Simulation summary

Measurements on unstrained BaTiO3 (Pm-3m) find a band gap of 3.41 eV (thermal gap from high-temperature equilibrium conductivity (above 600 C), conductivity minimum vs PO2). Within revPBE, cubic BaTiO3 ((001)-plane biaxial strain: -1.6%) is found to have a computed band gap of 1.7 eV.

Within PBEsol0, La3AgAu2O6 (space group C2/m, #12) is found to have a computed band gap of 4.5 eV.

ZrTi3Si3Ge (space group Pm, #6) was studied in LDA (VWN), where its density of states within about 0.2 eV of the Fermi level equals 0.313 states/eV per atom.

Mn3Ir2Al3 (space group P-6m2, #187) (-2% axial strain in the [0001] direction) was studied in PBE, where its volume equals 15 Å³ per atom.

Within PBE, InYAl2N4 (space group Pmm2, #25) is found to have a density of 5.004 g/cm³, a mean distance to the nearest neighbour of 1.991 Å, a lattice constant a of 3.495 Å, a lattice constant b of 4.687 Å, a lattice constant c of 6.356 Å and a mean distance from the Y site to its 3 nearest neighbours of 2.243 Å.

Within PBEsol, Sr2WO5 (space group C2/m, #12) is found to have a formation energy of -2.7 eV per atom.

In experiments on unstrained PbFe0.5Nb0.5O3 (perovskite, Cm), the band gap is 2.67 eV (ceramic). Pb2FeNbO6 (space group P4/mmm, #123) ((100)-plane biaxial strain: +0.5%) was studied in PBE, where its computed band gap equals 0.0 eV.

Within PET-OMat-S (machine-learned potential), TaWO4 (space group P-421m, #113) (+3% axial strain in the [100] direction) is found to have a volume of 13 Å³ per atom.

Within rev-vdW-DF2, Ge3Sn2C3 (space group P3m1, #156) (P = 6 GPa) is found to have a change in volume of -7.015 %.

LiAuB2Si2 (space group P-3m1, #164) was studied in PBE, where its volume equals 14 Å³ per atom.

Pb2HfTiO6 (space group Pmm2, #25) ((001)-plane biaxial strain: +2.4%) was studied in PBEsol, where its energy relative to the unstrained cell equals 11.19 meV/atom and its mean in-plane stress, positive in tension equals 5.798 GPa.

In experiments on WS2 (P63/mmc), the bulk modulus is 61 GPa. Within LDA, 3R-WS2 (space group R3m, #160) is found to have a bulk modulus of 72 GPa.

Experiment gives MgGeO3 (Pbca) an optical gap of 5.68 eV (polycrystal, 295 K, diffuse reflectance). Within PBEsol+D3(BJ), MgGeO3 (space group Cm, #8) (remark: doubtful: the gap is so narrow that the bands may be crossed or inverted) is found to have a computed band gap of 0.1 eV.

Within r2SCAN, MgCd2ZnSe4 (space group Pm, #6) is found to have an energy relative to the Amm2 order of 6.364 meV/atom.

Within PBE+rVV10L, Cu2Sb (space group P4/nmm, #129) ((001)-plane biaxial strain: +1.5%) is found to have a density of states within about 0.2 eV of the Fermi level of 0.318 states/eV per atom.

Within PBEsol, MoFeB (space group P-62m) (on the lattice of NbFeB) is found to have a mean distance to the nearest neighbour of 2.261 Å and a mean distance from the Mo site to its 11 nearest neighbours of 2.522 Å.

NiSe (space group Cmcm, #63) (with the lattice vectors of VSe) was studied in PBEsol, where its density of states within about 0.4 eV of the Fermi level equals 0.808 states/eV per atom.

Be2YN2Cl (space group P-6m2, #187) ((0001) plane strained biaxially by +1.6%, remaining dimensions unchanged) was studied in GW (G0W0 from PBE), where its computed band gap equals 2.6 eV.

Within PBE+U, EuMoC4 (space group Pbam) is found to have a formation energy of 0.5 eV per atom.

Mo3ReS8 (space group P-6m2, #187) was studied in r2SCAN (remark: doubtful), where its largest spin moment on one atom equals 0.727 μB.

Within Stillinger-Weber (force field), Hg5Se4Te (space group I-4m2, #119) (remark: without LO-TO splitting) is found to have a highest zone-center phonon of 213 cm⁻¹.

In experiments on GeS (Pnma), the band gap is 1.59 eV (single crystal, room-temperature absorption). GeS (space group F-43m, #216) was studied in vdW-DF-C09, where its computed band gap equals 0.0 eV.

SnGeSb4Te8 (space group Cm, #8) was studied in SevenNet-0 (machine-learned potential) (remark: without LO-TO splitting), where its highest zone-center phonon equals 146 cm⁻¹.

AlBAs2 (space group P-6m2, #187) was studied in rev-vdW-DF2, where its density of states within about 0.4 eV of the Fermi level equals 0.352 states/eV per atom.

NiAs-type NiTe (space group P63/mmc, #194) was studied in MACE-MPA-0 (machine-learned potential) (remark: without LO-TO splitting), where its highest zone-center phonon equals 195 cm⁻¹.

Sr2ZrTiO6 (space group P4mm, #99) was studied in HSE06, where its computed smallest direct gap equals 4.181 eV.

Mg2CdZn3O6 (space group Cm) (-1.5% uniaxial strain along [001]) was studied in MACE-MPA-0+D3(BJ) (machine-learned potential), where its volume equals 13 Å³ per atom.

Within PBEsol, K2SbNbO6 (space group Pm, #6) (remark: doubtful: it relaxed to a cell whose proportions differ from the given one's by over 8%) is found to have a bulk modulus of 153 GPa.

ScIn2GaN4 (space group Cm, #8) (P = 5 GPa) was studied in revTPSS, where its electron effective mass equals 0.13 electron masses.

Within GFN1-xTB (tight binding), In3P2As (space group Cm, #8) is found to have a lowest optical phonon at the zone centre (negative if imaginary) of 31.29 cm⁻¹.

As measured, TaNO (baddeleyite (monoclinic), P21/c) has a = 4.967, b = 5.035, c = 5.183 Å (300 K, powder XRD, on the paper's own axes). Within LDA, β-TaNO (space group P21/c, #14) ((010)-plane biaxial strain: +1.6%) is found to have a lattice constant a of 5.008 Å, a lattice constant b of 4.947 Å, a lattice constant c of 5.233 Å, a density of 10.97 g/cm³, a mean distance to the nearest neighbour of 2.015 Å and a shortest distance from N to its first shell of neighbours of 2.046 Å.

Within PET-MAD-S 1.6 (machine-learned potential), WRe3S4Te4 (space group R3m, #160) is found to have a formation energy of -0.5 eV per atom.